Computed values

We ran PET-OMat-S (machine-learned potential) on CuTiS$_{2}$ (P-3m1) and found that its cell volume per atom is 15.4 A^3/atom.
When BaSrTiSnO6 (Pmmm) (at 5 GPa) is calculated with rigid-ion Morse (force field) (remark: without LO-TO splitting), the maximum zone-center phonon frequency (no LO-TO splitting) is 790 1/cm.
When Al4SeS3 (Pm) is calculated with DFT (PBEsol), the ΔE$_{f}$ is -0.75 eV/atom.
When ordered Na$_{0.5}$Li$_{0.5}$NbO$_{3}$ (R3) (under 3 GPa pressure) is calculated with DFT (PBEsol), the static dielectric constant ε$_{0}$ is 40.5.
We ran SevenNet-0 (machine-learned potential) on InB$_{3}$P$_{2}$Sb$_{2}$ (R3m) and found that its compression modulus is 87 GPa.
When cupric sulfide (P4$_{2}$/mmc) (uniaxially strained by +1.6% along [100]) is calculated with DFT (PBEsol) (remark: doubtful), the mean strain normal to the load axis is -0.293 %.
When ordered Sn$_{0.4}$Si$_{0.6}$ (Imm2) ((100)-plane biaxial strain: -0.5%) is calculated with MACE-MPA-0 (machine-learned potential), the cell volume per atom is 25.7 A^3/atom.
When Ti$_{5}$Mo$_{2}$C$_{3}$N$_{4}$ (Imm2) ((100)-plane biaxial strain: -3%) is calculated with DFT (PBEsol), the ΔE vs. the undeformed cell is 37.56 meV/atom and the mean in-plane stress (negative in compression) is -21.59 GPa.
We ran rev-vdW-DF2 on Sr$_{2}$NbTiO$_{6}$ (P4/mmm) ((100)-plane biaxial strain: +3%) and found that its cell volume per atom is 13.4 A^3/atom.
We ran DFT (LDA) on AuZnP3 (C2/m) and found that its D(E) averaged from about 0.2 eV below to about 0.2 eV above E$_{F}$ is 0.245 states/eV per atom.
When B2 NiTi is calculated with MEAM (force field), the cell volume per atom is 13.1 A^3/atom. In experiments on NiTi (P21/m), the volume is 13.64 Å³/atom (diffraction).
When Ti3Nb3Al2C4 (P-3m1) is calculated with SevenNet-l3i5 (machine-learned potential), the c$_{44}$ is 78.64 GPa, the Voigt-Reuss-Hill Poisson ratio ν$_{VRH}$ is 0.288, the aggregate compressional wave velocity V$_{P}$ is 7.321 km s⁻¹, the transverse elastic wave velocity in the polycrystal is 3.997 km s⁻¹ and the Debye temperature derived from elastic moduli is 560.8 K.
We ran PET-OMat-S+D3(BJ) (machine-learned potential) on MoSTe (R3m) and found that its cell volume per atom is 20.1 A^3/atom.
When LiBSe$_{2}$ (P3m1) ((0001)-plane biaxial strain: +3%) is calculated with DFT (LDA), the ΔE vs. the undeformed cell is 12.52 meV/atom and the mean in-plane stress (negative in compression) is 3.732 GPa.
When LuVCd (Fmm2) is calculated with DFT (PBEsol), the cell volume per atom is 20.4 A^3/atom.
We ran DFT (PBE) on ordered Mg$_{0.75}$Zn$_{0.25}$O (Pm-3m) (uniaxially strained by +1% along [110]) and found that its static dielectric constant ε$_{0}$ is 14.2.